compound	symmetry	case	method	remark	result	expt.
hexagonal InMo₃Se₃	P6₃/m	-	r²SCAN	-	crystallographic density D_x 6.66 g/cm³; energy above the convex hull of competing phases -4 meV per atom; cohesive energy (E_coh) 4.36 eV atom⁻¹	-
K2MgTa2O7	R-3m	-	r²SCAN, averaged at 300 K	-	avg. m_h* 3.14 m0	-
wurtzite LiF	-	-	r²SCAN, of the electrons alone, at long wavelengths	-	real part of the refractive index 1.353; double refraction 0.004	LiF (Fm-3m): refractive index = 1.3832 (at 1500 nm, 296.75 K)
hexagonal La₃PdIn₅	P6̄2m	-	r²SCAN	-	heat of formation -0.75 eV atom⁻¹	-
hexagonal PbF₂	P6̄2m	-	r²SCAN	without LO-TO splitting	highest Γ-point phonon frequency 366 1/cm	PbF2 (Fm-3m): highest zone-centre phonon = 257 cm⁻¹ (300 K, Raman scattering)
chalcopyrite MgSiAs₂	-	-	HSE06	-	volume 23.4 Å³ per atom	-
orthorhombic K₅BN₂Cl₂	Immm	-	r²SCAN	-	heat of formation -1.18 eV atom⁻¹	-
tetragonal TlGaBr₂F₂	P4/mmm	temperature: 300	r²SCAN	-	four-phonon contribution to the total scattering rate of heat-carrying phonons at 300 K (BTE, r2SCAN) 22 %; cutoff MFP giving half of the total lattice thermal conductivity at 300 K by the BTE with the r2SCAN meta-GGA 3.0 nm	-
monoclinic InSnF₃	C2/m	-	r²SCAN	-	crystallographic density D_x 4.61 g/cm³; cohesive energy (E_coh) 3.83 eV atom⁻¹	-
LuNiOsH6	R3m	-	r²SCAN	the magnetic order is undecided	largest local moment 0.82 Bohr magnetons; μ_0M 0.00 T; energy gain of the FM state over the most stable alternative spin configuration -1 meV per magnetic atom	-
orthorhombic BeSnF₄	C222₁	-	r²SCAN	-	net spin moment 0.00 μB per atom	-
rhombohedral Co₃OsSb₁₂	R3̄	-	r²SCAN	-	heat of formation -0.10 eV atom⁻¹	-
cubic Nb₆GeSb	Pm3̄	-	r²SCAN	-	heat of formation -0.33 eV atom⁻¹	-
monoclinic SnS	P2₁/m	-	r²SCAN+rVV10	-	crystallographic density D_x 5.17 g/cm³; energy above the convex hull of competing phases 18 meV per atom; cohesive energy (E_coh) 3.78 eV atom⁻¹	SnS (Pnma): cohesive energy = 682 kJ/mol, or 3.53 eV per atom (heats of formation); SnS (orthorhombic, Pnma): density = 5.08 g/cm³
monoclinic Ba₆AuInN₂	P2₁/m	-	r²SCAN	-	crystallographic density D_x 5.60 g/cm³; energy above the convex hull of competing phases 16 meV per atom; cohesive energy (E_coh) 3.38 eV atom⁻¹; DOS at E_F 0.57 per eV per atom	-
hexagonal MgTiB₄	P6/mmm	-	r²SCAN	-	r2SCAN electron-phonon resistivity at 300 K in the lowest-resistivity direction 6.25 micro-ohm cm; resistivity anisotropy ρ_max/ρ_min (r2SCAN) 1.15; ρ_ph(77 K) from Ziman's formula with r2SCAN 0.16 micro-ohm cm; temperature coefficient of resistivity (TCR) due to electron-phonon scattering at 300 K 0.587 % per K; Drude relaxation time at 300 K (r2SCAN) 35.6 fs; r2SCAN plasma frequency 4.48 eV	-
trigonal Sr₃MgNb₂O₉	P3̄m1	-	HSE06	-	computed energy band gap 4.25 eV	-
cubic RhTe	Fm3̄m	-	r²SCAN, from the optical spectrum	-	intraband plasma frequency 8.19 eV	-
ThPaPt2	P21/c	-	r²SCAN, from the Fermi surface	-	mean plasma frequency 2.80 eV	-
tetragonal Tl₂MgSe₄	I4̄	-	r²SCAN+rVV10	-	heat of formation -0.56 eV atom⁻¹	-
trigonal Ca₂H₃Br	P3̄m1	-	r²SCAN+rVV10	-	volume 14.8 Å³ per atom	-
rhombohedral K₃Au₃P₂	R3̄m	temperature: 600, carriers: holes, doping: 19	r²SCAN	-	deformation potential constant for holes 2.4 eV; electronic dielectric constant supplied to AMSET 7.9	-
Bi2ZnO3Cl2	Pnma	-	HSE06	-	computed energy band gap 4.98 eV	-
LiMgPtAl	F-43m	-	r²SCAN	-	spectral bandwidth of optical hyperbolicity 0.00 eV; chroma C* 36; CIE L* 91; CIE a* -6; b* (yellowness/blueness) 36; lowest of the three principal plasma energies 7.64 eV	-